formula & space group & theory & result & measured \\
\hline
SiAs4Se8 & C2 & HSE06+D3 & calculated least direct gap 1.65 eV; calculated band gap with spin-orbit coupling 1.62 eV; density 4.69 g/cm³; energy above competing phases 69 meV/atom & - \\
LaCuOTe (lanthanum copper oxytelluride) & P4/nmm & DFT-HSE06 & calculated least direct gap 2.17 eV & band gap = 2.31 eV (293 K, optical absorption edge) \\